Calculated properties

| Crystal | Symmetry | Functional | Remark | Result | experiment |
|---|---|---|---|---|---|
| TmPO4 | I41/amd | r²SCAN+rVV10 | - | cell length a 6.775 Å; c-axis length 5.940 Å | a = 6.822, c = 5.98 Å (zircon, powder XRD) |
| L12 FePt3 | Pm-3m | PBE+D3 | in its own antiferromagnetic order | net spin moment 0.0 μB per atom | Fe0.25Pt0.75 (alloy, Fm-3m): saturation moment per atom 0.94 μB (4.2 K, magnetization) |
| Ga₄SnSe₇ | Pc | DFT-PBE | - | formation energy per atom -0.6 eV/atom | - |
| lacunar spinel GaV₄S₈ | F4̄3m | BLYP | - | net spin moment 0.4 μB per atom | saturation moment per atom 0.062 μB |
| stibiocolumbite (NbSbO₄) | - | PBE+D3 | - | volume 14 Å3/atom | volume 13.47 Å³/atom (diffraction) |
| wurtzite zinc monosulfide | P6₃mc | r²SCAN+rVV10 | - | volume 19 Å3/atom | volume 19.81 Å³/atom (diffraction) |
| PbBi2S4 | Pnma | BEEF-vdW | it relaxed far from the starting structure | single-crystal elastic constant C33 71.3 GPa; single-crystal elastic constant C44 25.0 GPa; single-crystal elastic constant C66 6.2 GPa | - |
| B2 cobalt monoaluminide | - | vdW-DF-cx | - | cell length a 2.830 Å | a = 2.86 Å |